First-principles data

According to r2SCAN, τ-Ti3Co20B6 has a bulk modulus of 238 GPa. At the r2SCAN level, Ca3Ni6RuB2 in R-3m shows a bulk modulus of 122 GPa. At the r2SCAN level, Y2Co5B4 in Fmmm shows a bulk modulus of 192 GPa. At the r2SCAN level, Mg5VRh6 in Cmmm shows a bulk modulus of 141 GPa. At the r2SCAN level, the Y-Pt-Al compound YPtAl in Pnma, no. 62 shows a bulk modulus of 121 GPa. According to r2SCAN, CuAl3P2Se2 in P-4m2, no. 115 has a bulk modulus of 81 GPa. According to r²SCAN+rVV10, Hg2SiSe4 in I-42m has a bulk modulus of 34 GPa. According to r2SCAN, NiIrB (nickel iridium boride) in P21/m, no. 11 has a bulk modulus of 266 GPa. At the r2SCAN level, InGeSe3 in R-3, no. 148 shows a bulk modulus of 23 GPa. According to r²SCAN+U+rVV10, NdCu3Fe4O12 (neodymium copper iron oxide) in Im-3, no. 204 has a bulk modulus of 213 GPa. At the r2SCAN level, Mn3Pt12Ga in Im-3m shows a bulk modulus of 227 GPa. According to r²SCAN+rVV10, BaZnBiAs (barium zinc bismuth arsenide) in I4/mmm, no. 139 has a bulk modulus of 47 GPa. At the r²SCAN+rVV10 level, Sc3CoC4 in Immm shows a bulk modulus of 187 GPa. At the r2SCAN level, the Mg-Ti-Co compound MgTi3Co4 in Im-3m, no. 229 shows a bulk modulus of 143 GPa. According to r2SCAN, the W-Rh compound WRh5 in Cmmm, no. 65 has a bulk modulus of 290 GPa. At the r²SCAN+rVV10 level, Hg5Re2O10 (mercury rhenium oxide) in P21/c, no. 14 shows a bulk modulus of 43 GPa. At the r2SCAN level, Sr3MgTa2O9 (strontium magnesium tantalum oxide) in P-3m1, no. 164 shows a bulk modulus of 155 GPa. According to r2SCAN, scheelite-type YVO4 in I41/a has a bulk modulus of 155 GPa. As measured, it has a bulk modulus of 138 GPa (powder, high-pressure XRD). At the r2SCAN level, Tl2PbZrS4 (thallium lead zirconium sulfide) in C2/c, no. 15 shows a bulk modulus of 44 GPa. According to r2SCAN, ScHf4TaGe4 (scandium hafnium tantalum germanide) in P4/m, no. 83 has a bulk modulus of 143 GPa. According to PBEsol, NaCl-type SnAs has a bulk modulus of 74 GPa. At the r2SCAN level, SrLaEuNbO6 in P-1, no. 2 shows a bulk modulus of 134 GPa. At the r²SCAN+rVV10 level, NaMo3Se3 in P63/m shows a bulk modulus of 47 GPa. According to r2SCAN, Cu6SnWSe8 in F-43m has a bulk modulus of 53 GPa.